DFT results

With PET-OMAD-S+D3(BJ) (machine-learned potential), we obtain for Al4SbN3 (P2_1) a volume of 14.0 A^3/atom. With HSE06 hybrid DFT, we obtain for the Ba-Sr-Cd compound Ba2SrCd2 (P-3m1) a volume of 44.2 A^3/atom. Calculations on CdGa2O4 (P-42m) with r2SCAN meta-GGA yield a volume of 14.0 A^3/atom. With SG4, we obtain for AlIn2NAs2 (P3m1) a volume of 21.8 A^3/atom. With BEEF-vdW, we obtain for the strontium calcium gold phosphide SrCaAuP (F-43m) a volume of 25.6 A^3/atom. With revTPSS, we obtain for BaPdH6 (R-3m) a volume of 11.6 A^3/atom. Calculations on LiClF2 (P6_3/mmc) with DFT-LDA yield a volume of 12.4 A^3/atom. Calculations on diyttrium carbide electride (R-3m) with r2SCAN meta-GGA yield a volume of 23.2 A^3/atom. In the lab, it shows a volume of 22.71 Å³/atom (diffraction).